Computed values

HSEsol run on LiSr2MgZnGaN4 (space group P21) finished: computed least direct gap = 2.78 eV, computed band gap with spin-orbit coupling = 2.77 eV, density = 5.04 g/cm³, energy above competing phases = 13 meV/atom
HSE run on monoclinic calcium silver titanium oxide CaAg2TiO4 (space group C2/c, No. 15) finished: computed least direct gap = 3.31 eV, computed band gap with spin-orbit coupling = 3.09 eV, density = 5.42 g/cm³, energy above competing phases = 27 meV/atom
HSE run on orthorhombic strontium aluminum nitride Sr3Al2N4 (space group Pnna, No. 52) finished: computed least direct gap = 3.09 eV
HSE run on monoclinic GdAg2RhC16N12 (space group Pm, No. 6) finished: computed least direct gap = 2.08 eV
HSE run on rhombohedral lutetium rhodium oxide LuRhO3 (space group R-3, No. 148) finished: computed least direct gap = 3.55 eV [expt.: LuRhO3 (Pnma): band gap = 2.2 eV]
HSE run on orthorhombic distrontium ruthenate (Sr2RuO4) (space group Pbam, No. 55) finished: computed least direct gap = 2.66 eV
HSE run on KZnAs (space group P63/mmc) finished: computed least direct gap = 1.16 eV, computed band gap with spin-orbit coupling = 1.06 eV
HSE run on orthorhombic lithium thioindate finished: computed least direct gap = 3.36 eV [expt.: band gap = 3.72 eV (orthorhombic wurtzite-type (beta-NaFeO2 type), single crystal, 80 K, optical absorption edge)]
HSE run on LaAc3O6 (space group P-3m1) finished: computed least direct gap = 5.27 eV, computed band gap with spin-orbit coupling = 4.97 eV, density = 8.57 g/cm³, energy above competing phases = 9 meV/atom
HSE run on ZrSiO4 (space group I41/amd) finished: computed least direct gap = 6.73 eV, computed band gap with spin-orbit coupling = 6.45 eV [expt.: band gap = 6.5 eV (body-centred tetragonal, approximate)]
HSE run on rhombohedral Ge6Ir4Te3Se3 (space group R-3, No. 148) finished: computed least direct gap = 1.35 eV, computed band gap with spin-orbit coupling = 1.31 eV
HSE run on cubic Ca3Al2Si3O12 (space group Ia-3d, No. 230) finished: computed least direct gap = 7.08 eV